First-principles data

rock salt nickel monohydride, (001) facet, slab thickness = 7.4 Å by BLYP => theoretical bandgap energy 0.0 eV
ordered HgSe0.8Te0.2 (I-4m2), (100) facet, slab thickness = 6.6 Å by DFT (PBEsol) => theoretical bandgap energy 0.5 eV
ordered Ge0.75Si0.25 (P3m1), (11-20) facet, H-terminated 5.9 Å slab by HSE06 hybrid DFT => theoretical bandgap energy 2.7 eV
Au1 Li3 S2 (Ibam), (010) facet, slab thickness = 11.2 Å by HSE06@PBE => theoretical bandgap energy 2.8 eV
ordered CdSe0.25Te0.75 (Cm), (010) facet, slab thickness = 4.6 Å by DFT (PBEsol) => theoretical bandgap energy 2.3 eV
Co2Ni2Cu (R-3m), (10-11) surface, 8.5 Å film by DFT (PBEsol) => theoretical bandgap energy 0.0 eV
ordered SrSe0.5S0.5 (P4/mmm), (110) facet, slab thickness = 15.5 Å by HSE06@PBE => theoretical bandgap energy 3.4 eV
SiC (R-3m), (11-20) surface, 10.8 Å film by DFT (PBEsol) => theoretical bandgap energy 0.0 eV; vs measured: bulk SiC (phase not stated): band gap = 3.0 eV (indirect)
Ga3 In3 Se4 Te2 (Cm), 2D sheet, layer count 1 by PBE+D3(BJ) => theoretical bandgap energy 1.6 eV
Ag4 Br1 Cl4 Cs2 I1 (Pm) by HSE06@PBE => theoretical bandgap energy 3.4 eV
F1 Li2 Mn1 O2 (Cc) by LDA+U => theoretical bandgap energy 0.8 eV
WMoS2Se2 (Pm), sheet, 1 layer by HSE06@PBE => theoretical bandgap energy 2.1 eV; vs measured: WMoS2Se2 (alloy, P63/mmc): optical gap = 1.74 eV (nanostructure, UV-Vis absorbance)
anatase titania, (110) facet, slab thickness = 12.0 Å by DFT (PBEsol) => theoretical bandgap energy 2.3 eV; vs measured: bulk TiO2 (anatase, I41/amd): band gap = 3.2 eV (bulk)
Li1 Na1 Nb1 O6 Ta1 (R3) by rSCAN => theoretical bandgap energy 4.6 eV
lanthanum lutetium oxide (LaLuO3) (P3m1), (11-20) facet, slab thickness = 3.8 Å by PBE0@PBE => theoretical bandgap energy 5.2 eV; vs measured: bulk LaLuO3 (perovskite, Pnma): optical gap = 5.6 eV
orthorhombic CsAgCl2, (001) facet, slab thickness = 11.6 Å by HSE06@PBE => theoretical bandgap energy 4.2 eV; vs measured: CsAgCl2 (Cmcm): optical gap = 4.38 eV (powder, indirect, microcrystals grown with NaCl additive (Na/Ag = 0.5), Tauc plot)
VS2 (P-3m1), sheet, 4 layers by PBE+D3(BJ) => theoretical bandgap energy 0.0 eV
zinc orthogermanate (Zn2GeO4) (I-42d), (110) facet, slab thickness = 12.6 Å by DFT (PBEsol) => theoretical bandgap energy 2.0 eV; vs measured: bulk Zn2GeO4 (R-3): band gap = 4.9 eV (300 K)
wurtzite gallium(III) arsenide, (10-10) facet, slab thickness = 13.7 Å by HSE06@PBE => theoretical bandgap energy 1.5 eV; vs measured: bulk GaAs (sphalerite, F-43m): band gap = 1.43 eV (at Γ)
elemental silver (Ag) (Fm-3m), (110) facet, slab thickness = 8.8 Å by SCC-DFTB (tight binding) => theoretical bandgap energy 0.0 eV; vs measured: bulk Ag (Fm-3m): band gap = 0 eV (a metal, no gap)
zinc silicon nitride (ZnSiN2) (P3m1), (11-20) facet, slab thickness = 4.6 Å by HSE06@PBE => theoretical bandgap energy 2.5 eV
Mg1 S1 Se1 Zn1 (P3m1), (11-20) facet, slab thickness = 4.0 Å by HSE06@PBE => theoretical bandgap energy 4.1 eV
In1 N6 Sc2 Y3 (Cm) by DFT (PBEsol) => theoretical bandgap energy 0.6 eV
As2 Ga5 N2 P1 (Cm) by HSE06 hybrid DFT => theoretical bandgap energy 0.0 eV
ordered GaAs0.8Sb0.2 (Imm2) by PBE0@PBE => theoretical bandgap energy 1.3 eV
Re2C (P63/mmc), (10-10) surface, 9.9 Å film by DFT (PBEsol) => theoretical bandgap energy 0.0 eV
rock-salt NaCl (Fm-3m), (110) surface, 18.1 Å film by PBE0@PBE => theoretical bandgap energy 6.4 eV; vs measured: bulk NaCl (rocksalt, Fm-3m): band gap = 8.4 eV (80 K, direct, Γ15(3/2)-Γ1 interband threshold, optical absorption)
As1 Ga1 I1 Li1 (R3m), (11-20) facet, slab thickness = 12.4 Å by DFT (PBE) => theoretical bandgap energy 1.1 eV
NaBiF6 (Fm-3m) by DFT (PBEsol) => theoretical bandgap energy 2.9 eV
PtCu2 (P-3m1) by BLYP => theoretical bandgap energy 0.0 eV
ZnSe (P4/nmm) by HSE06@PBE => theoretical bandgap energy 2.5 eV; vs measured: ZnSe (cubic, F-43m): band gap = 2.67 eV (300 K)
ordered PdTe0.5Se0.5 (P-6m2) by r2SCAN meta-GGA => theoretical bandgap energy 0.0 eV